First-principles data

| Crystal | Symmetry | Functional | Formation enthalpy [eV/atom] | experiment |
|---|---|---|---|---|
| hexagonal Rh$_{2}$SbTe$_{2}$ | P6$_{3}$/mmc, No. 194 | r2SCAN+rVV10 | -0.46 | - |
| cubic KLiBr$_{2}$ | Fd$\bar{3}$m, No. 227 | r2SCAN+rVV10 | -1.81 | - |
| tetragonal KBrF$_{4}$ | I4/mcm, No. 140 | r2SCAN+rVV10 | -1.78 | formation enthalpy = -967.4 kJ/mol, or -1.671 eV/atom (quoted from Shagalov's 2010 dissertation) |
| LuIr2B2 | I4/mmm | DFT (PBEsol) | -0.70 | - |